First-principles data

Li<sub>2</sub>Ni<sub>6</sub>B [No. 123] by r2SCAN => volume 11 Å³/atom
high-temperature BaGeO<sub>3</sub> by PBE => volume 18 Å³/atom
CsRbNa2O2 [P4mm] by r2SCAN => volume 19 Å³/atom
NaScO<sub>2</sub> [No. 194] by r2SCAN => volume 12 Å³/atom; vs measured: NaScO2 (R-3m): volume 11.77 Å³/atom (diffraction)
B3 BeSe by r²SCAN+rVV10 => volume 17 Å³/atom
Cu<sub>6</sub>TiWS<sub>8</sub> [No. 216] by r2SCAN => volume 20 Å³/atom
CeNi6Si2 [Cmcm] by r2SCAN => volume 14 Å³/atom
Sr<sub>6</sub>InSbO<sub>2</sub> [No. 225] by PBE => volume 28 Å³/atom
K<sub>3</sub>BP<sub>2</sub> [No. 15] by r2SCAN => volume 29 Å³/atom; vs measured: volume 29.20 Å³/atom (diffraction)
ZrPd<sub>3</sub> [No. 194] by r2SCAN => volume 16 Å³/atom
Zr(BH<sub>4</sub>)<sub>4</sub> [No. 215] by r²SCAN+rVV10 => volume 9 Å³/atom; vs measured: volume 9.48 Å³/atom (100 K, diffraction)
Hf<sub>2</sub>PS<sub>2</sub> [No. 166] by r²SCAN+rVV10 => volume 20 Å³/atom
Cs<sub>2</sub>KInBi<sub>2</sub> [No. 72] by PBE => volume 48 Å³/atom
NaCrTiO4 [P2/m] by r2SCAN => volume 12 Å³/atom
NbBO4 [I41/amd] by r²SCAN+rVV10 => volume 9 Å³/atom; vs measured: volume 8.81 Å³/atom (diffraction)
AgMnF3 [Pnma] by r²SCAN+rVV10 => volume 13 Å³/atom